{"compound": "rhombohedral B6TaV2", "space_group": "R-3m", "method": "revTPSS", "remark": "doubtful: it includes the strain energy of another functional's geometry", "energy of mixing from TaB2 and VB2 in the P6/mmm structure [meV/atom]": 22.30}
{"compound": "rock-salt SeSr", "space_group": "Fm-3m", "method": "GGA-PBEsol", "calculated band gap [eV]": 2.07, "lab value": "band gap 3.81 eV (single crystal, optical spectra)"}
{"compound": "Pb4Te3Se", "space_group": "Pm-3m", "method": "GGA-PBEsol", "formation energy [eV per atom]": -0.39}
{"compound": "rock-salt SbSc", "method": "GGA-PBE", "density of states within about 0.2 eV of the Fermi level [states/eV per atom]": 0.180, "mean Fermi velocity [10⁵ m/s]": 6.652}
{"compound": "zinc-blende CdTe", "space_group": "F-43m", "system": "+2.25% biaxial strain in the (111) plane", "method": "GW (G₀W₀@PBE)", "calculated smallest direct gap [eV]": 1.235, "lab value": "unstrained CdTe (F-43m): band gap 1.5 eV (bulk)"}
{"compound": "wurtzite ZnO", "space_group": "P63mc", "method": "revPBE", "volume [Å³ per atom]": 12.7, "lab value": "volume 11.90 Å³/atom (293 K, diffraction)"}
{"compound": "hexagonal Al2CuTi", "space_group": "P-6m2", "method": "r²SCAN", "remark": "without LO-TO splitting", "highest zone-center phonon [cm⁻¹]": 343}
{"compound": "trigonal Al2Cu", "space_group": "P-3m1", "method": "r²SCAN", "volume [Å³ per atom]": 14.3, "lab value": "Al2Cu (I4/mcm): volume 14.96 Å³/atom (diffraction)"}